DFT results

cation-ordered orthorhombic TiZnN2 | r2SCAN meta-GGA | ECS flatness 1.018 | Wulff-shape surface energy Σγ_hkl A_hkl/ΣA_hkl 1.89 J m-2
WZr15O32 (P1) | r2SCAN meta-GGA | bulk modulus 229 GPa
TiHf2N2 (R-3m), (01-15) surface plane | the study of adsorption in HSE06+D4 (starting from r²SCAN's structures) | HSE06+D4 adsorption energy of hydrogen -1.65 eV
PdCoGe2 (Pmc21) | r2SCAN meta-GGA | largest atomic magnetic moment 0.66 Bohr magnetons | saturation magnetisation μ_0M_s 0.00 T | magnitude of the spin polarisation of the Fermi-level density of states 0.00 % | energetic preference for ferromagnetism over the lowest-lying alternative ordering -9 meV per magnetic atom
Y4As3 (R-3m) | r²SCAN+rVV10 | magnetization M 0.0 μB/atom
Cu7Au (P4/mmm), (112) surface | r²SCAN+rVV10 | surface energy γ 1.7 J m-2
Ga4Zn4La3 (Immm), (110) surface plane | r2SCAN meta-GGA | surface energy γ 1.1 J m-2
TaTi4Ca4NaSi5O25 (P1) | r²SCAN+U | mean atomic volume 12 Å3/atom
Mg4ZrTi5O16 (Cm) | r²SCANh | mean atomic volume 11 Å3/atom
Mg3RhSn (Cmcm) | DFT (PBEsol) | bulk modulus 72 GPa
monoclinic NbAlO4 | r2SCAN meta-GGA | calculated density 4.33 g cm⁻³ | energy above the convex hull of competing phases -27 meV atom⁻¹ | atomization energy per atom 6.64 eV atom⁻¹
Mn6N (C2/m) | r2SCAN meta-GGA | largest atomic magnetic moment 3.29 Bohr magnetons | saturation magnetisation μ_0M_s 0.00 T | magnitude of the spin polarisation of the Fermi-level density of states 0.00 % | energetic preference for ferromagnetism over the lowest-lying alternative ordering -206 meV per magnetic atom
VMg2BiO6 (Cmcm) | HSE06 hybrid DFT | mean atomic volume 13 Å3/atom
Mg2GeO4 (Fd-3m) | NEVPT2 | Ni²⁺ ³T_2 absorption band energy 1.163 eV | position of the ³A_2(³F) → ³T_1(³F) band of Ni²⁺ 1.96 eV | Ni(II) ³T1(P) d–d band energy 3.53 eV
CaTeO3 (P21) | HSE06 hybrid DFT | calculated band gap Eg 4.1 eV
ZnBe2Se3 (Fdd2) | r²SCAN+rVV10 | magnetization M 0.0 μB/atom
Mg2Sn3O8 (P63mc), (10-12) surface | r2SCAN meta-GGA (remark: may be polar) | surface energy γ 1.4 J m-2
Ba2Sn (Pnma) | r²SCAN+rVV10 | calculated density 5.04 g cm⁻³ | energy above the convex hull of competing phases -63 meV atom⁻¹ | atomization energy per atom 3.43 eV atom⁻¹
TiGe2O6 (C2/c) | HSE06 hybrid DFT | calculated lowest direct bandgap 5.21 eV
Al2Au2Tb (P4/nmm), (103) surface plane | r2SCAN meta-GGA | surface energy γ 1.3 J m-2
Ga3Ru (P42/mnm), (100) surface plane | r²SCAN+rVV10 | surface energy γ 1.8 J m-2
Ta5Te2 (I4/mmm) | r²SCAN+rVV10 | shear modulus 34 GPa | E-modulus 89 GPa
PdHg7Ag16Ge8S32 (P1) | r²SCANh | mean atomic volume 23 Å3/atom
BiVO4 (Pbcn) | HSE06 hybrid DFT (remark: without LO-TO splitting) | highest-frequency Γ mode without LO–TO splitting 951 1/cm [experimental value: BiVO4 (monoclinic fergusonite-type (scheelite-derived), C2/c): highest zone-centre phonon = 830 cm⁻¹ (single crystal, 300 K, Raman spectroscopy)]